Simulation summary

Q: What does r2SCAN give for MgMoZn$_{2}$ (P4/mmm) (fixed MoAgZn$_{2}$ cell)?
A: The mean distance to the nearest neighbour is 2.700 Å and the mean distance from the Mg site to its 12 nearest neighbours is 2.794 Å.

Task: estimate the BEEF-vdW result for P$_{2}$SiZr (Pm).
Answer: density of states within about 0.2 eV of the Fermi level 0.039 states/eV per atom

Task: estimate the r2SCAN result for AlCs$_{2}$H$_{6}$K (Fm$\bar{3}$m).
Answer: shear modulus (Hill average) 17.02 GPa, Young's modulus (Hill average) 41.11 GPa, elastic constant C11 46.05 GPa, elastic constant C12 12.14 GPa and elastic constant C44 17.06 GPa

Task: estimate the PET-OMat-S (machine-learned potential) result for AgBiS (Pnma) (remark: without LO-TO splitting).
Answer: highest zone-center phonon 295 cm-1

Q: What does r2SCAN give for Ag$_{2}$LiO$_{6}$Sc$_{3}$ (C2/m)?
A: The volume is 13.5 Å³/atom.

Task: estimate the r2SCAN result for ordered Ba$_{0.5}$Ca$_{0.5}$Ge$_{2}$O$_{5}$ (P1).
Answer: highest zone-centre vibration of the computed cell 847.5 cm⁻¹

Q: What does PBEsol give for AlHf$_{2}$Rh$_{6}$Sc$_{3}$ (Immm)?
A: The volume is 15.9 Å³/atom.

Task: estimate the PBEsol result for GaNb$_{2}$Ti (P4/mmm).
Answer: volume 16.4 Å³/atom

Task: estimate the r2SCAN result for zinc-blende AlAs (F-43m) (+1.5% uniaxial strain along [110]).
Answer: volume 23.1 Å³/atom
In experiments on unstrained AlAs (F-43m), the volume is 22.67 Å³/atom (diffraction).

Task: estimate the PBEsol result for Mg$_{4}$PbSe$_{2}$Te$_{3}$ (C2/m).
Answer: theoretical smallest direct gap 1.115 eV

Q: What does PET-OMat-S (machine-learned potential) give for Bi$_{3}$In$_{4}$Sb (P$\bar{4}$3m)?
A: The energy of mixing from InSb and InBi in the F-43m structure is 0.897 meV/atom.

Task: estimate the vdW-DF2 result for wurtzite zinc monosulfide (P6$_{3}$mc).
Answer: volume 21.7 Å³/atom
Experiment gives it a volume of 19.81 Å³/atom (diffraction).

Q: What does PBEsol give for γ-trisilicon tetranitride (+0.8% axial strain in the [001] direction)?
A: The lowest optical phonon at the zone centre (negative if imaginary) is 306.4 cm⁻¹, the mean lattice thermal conductivity at 300 K is 113.9 W/(m K), the lattice thermal conductivity across the c axis at 300 K is 114.5 W/(m K), the lattice thermal conductivity along the c axis at 300 K is 112.8 W/(m K) and the mean lattice thermal conductivity at 300 K with a single isotope of each element is 117.2 W/(m K).
Experimentally, unstrained Si3N4 (P63/m) has a thermal conductivity of 30 W/(m K) (ceramic, hot-pressed, average of commercial grades) and a thermal conductivity of 69 W/(m K) (in the basal plane, 300 K). Experimentally, unstrained Si3N4 (β, P63/m) has a thermal conductivity of 180 W/(m K) (along c, individual grain in sintered ceramic, thermoreflectance microscopy).

Task: estimate the PBEsol result for AgBeCuGeSe$_{4}$ (I$\bar{4}$).
Answer: transverse speed of sound in a polycrystal 2.104 km/s and elastic Debye temperature 253.9 K

Task: estimate the PET-OMAD-S+D3(BJ) (machine-learned potential) result for InO (I4/mmm) (-1% biaxial strain in the (001) plane).
Answer: volume 17.7 Å³/atom

Task: estimate the SevenNet-l3i5 (machine-learned potential) result for BaCaCu4In2 (Pmm2).
Answer: transverse speed of sound in a polycrystal 1.313 km/s and elastic Debye temperature 157.8 K

Task: estimate the WC result for K2LiAs (R3m).
Answer: electron effective mass 0.11 m_e

Q: What does MACE-MPA-0 (machine-learned potential) give for Ca$_{2}$Ni$_{3}$Si$_{6}$Sr (C2/m)?
A: The shear modulus (Hill average) is 54.15 GPa, the Young's modulus (Hill average) is 135.1 GPa, the highest zone-centre vibration of the computed cell is 360.9 cm⁻¹, the energy of mixing from SrNiSi2 and CaNiSi2 in the R-3m structure is 6.843 meV/atom, the Poisson's ratio (Hill average) is 0.248 and the longitudinal speed of sound in a polycrystal is 6.393 km/s.

Task: estimate the HSE06 result for Cs3KAu2AsP (Pm) (-1% biaxial strain in the (001) plane).
Answer: theoretical band gap 1.40 eV

Task: estimate the HSE06 result for CsHS$_{3}$ (P2$_{1}$).
Answer: lowest optical phonon at the zone centre (negative if imaginary) 21.93 cm⁻¹

Task: estimate the MACE-MPA-0 (machine-learned potential) result for ordered Mg$_{0.25}$Zn$_{0.75}$O (I4/mmm).
Answer: volume 10.1 Å³/atom

Q: What does PBEsol give for AlGaPo$_{4}$Sr (I222)?
A: The volume is 34.2 Å³/atom.

Q: What does PBEsol give for B$_{4}$Nb$_{3}$ (Immm) (+4.5% shear deformation between [010] and [001])?
A: The density of states within about 0.2 eV of the Fermi level is 0.297 states/eV per atom, the energy relative to the unstrained cell is 15.79 meV/atom and the shear stress is 10.89 GPa.

Q: What does PBEsol give for AsF$_{4}$K (C2) ((001) plane strained biaxially by +1.5%, remaining dimensions unchanged)?
A: The energy relative to the unstrained cell is 0.847 meV/atom and the mean in-plane stress, positive in tension is 0.490 GPa.